{"compound": "LuWO4", "space_group": "P2/c", "method": "r²SCANh", "calculated band gap [eV]": 1.3}
{"compound": "TaBeB", "space_group": "P-6m2", "system": "(11-21)-oriented surface", "method": "r2SCAN", "work function [eV]": 4.4}
{"compound": "Sc2Al", "space_group": "P6_3/mmc", "method": "r2SCAN", "mean energy of a set of vacancies [eV]": 1.70}
{"compound": "SnTe5", "space_group": "P-3m1", "system": "(01-12)-oriented surface", "method": "r²SCAN+rVV10", "surface energy [J/m²]": 0.3}
{"compound": "HgCd2O3", "space_group": "R-3m", "system": "Cd-site Na", "method": "the study of a defect (r²SCAN, against HSE06's band edges)", "defect's formation energy in mid-gap, under the growth that favours it [eV]": 1.07}
{"compound": "Ag16In15AlSe16S16", "space_group": "C2", "system": "(021)-oriented surface", "method": "r2SCAN", "surface energy [J/m²]": 0.4}
{"compound": "brannerite-type thorium titanate", "method": "r²SCAN+U", "shear modulus [GPa]": 70, "Young's modulus [GPa]": 183}
{"compound": "ZnTi4N3", "space_group": "P63/mmc", "system": "neutral N vacancy, N-rich", "method": "r2SCAN", "formation energy [eV]": 3.4}
{"compound": "Ag3BiO3", "space_group": "I4_1", "method": "r2SCAN", "formation energy [eV per atom]": -0.6}
{"compound": "SnSb3", "space_group": "R-3m", "method": "r2SCAN", "bulk modulus [GPa]": 31}
{"compound": "Mo3Pd13", "space_group": "Amm2", "system": "N interstitial", "method": "r2SCAN", "binding energy of one added N atom [eV]": 0.17, "volume that one added N atom takes up [Å³]": 8.6, "change of the cell's net moment with one N atom added [μB]": 0.00}
{"compound": "In24NbV7O56", "space_group": "Fmm2", "method": "G0W0 with spin-orbit coupling", "calculated band gap [eV]": 2.9}
{"compound": "Er2CBi", "space_group": "P6_3/mmc", "method": "r2SCAN", "bulk modulus [GPa]": 90}
{"compound": "Ti2Sn3O10", "space_group": "P4_2/mnm", "method": "derived from HSE06, and from the study of self-trapping (r²SCAN, with the carrier's self-interaction removed), with any spin-orbit correction", "calculated band gap, with any spin-orbit shift, less the depth of the self-trapped hole's level [eV]": 2.27}
{"compound": "Mn3Pt5", "space_group": "Cmmm", "method": "r2SCAN", "bulk modulus [GPa]": 200}
{"compound": "Cs2MnF5", "space_group": "P4/mmm", "method": "r²SCAN+U", "largest atomic moment [μB]": 3.29, "magnetisation [T]": 0.00, "lead of parallel spins over the best other order [meV per magnetic atom]": -38}
{"compound": "Li2In2SiSe6", "space_group": "Cc", "lab value": "band gap = 2.54 eV (powder)", "method": "G0W0 with spin-orbit coupling", "calculated band gap [eV]": 3.0}
{"compound": "Ga2TeS2", "space_group": "Cc", "method": "the study of doping limits (r²SCAN, against HSE06's band edges)", "n-type doping limit below the conduction-band bottom [eV]": 0.33}
{"compound": "Nb2Ni3Ga", "space_group": "P6_3/mmc", "system": "(11-20)-oriented surface", "method": "r2SCAN", "adsorption energy of whole H2S in r2SCAN [eV]": -0.99}
{"compound": "In31AsN32", "space_group": "Pm-3m", "method": "r2SCAN", "volume [Å³ per atom]": 13}
{"compound": "SrCaGe", "space_group": "Pnma", "system": "(001) surface", "method": "r2SCAN", "remark": "on (001), nearest to Sr", "barrier to splitting gaseous H2 in r2SCAN [eV]": 0.032}
{"compound": "Pt2Au", "space_group": "P-3m1", "method": "RPBE", "remark": "on (0001)", "double layer's capacitance in RPBE [μF/cm²]": 13.8, "potential of zero charge in RPBE [V]": 0.71}
{"compound": "Mg2Si2As3P", "space_group": "C2", "method": "HSE06", "calculated least direct gap [eV]": 1.80}
{"compound": "perovskite KMgF3", "space_group": "Pm-3m", "method": "HSE06", "calculated band gap [eV]": 9.6}